First-principles data

According to optB88-vdW, layered hexagonal MgMoN2 has a volume of 9.8 Å³/atom. In experiments on it, the volume is 9.68 Å³/atom (298 K, diffraction).
At the HSE06 level, Zr3Sc3Ru2Pd4 [I4/mmm] (+1.6% biaxial strain in the (110) plane) shows a volume of 18.1 Å³/atom.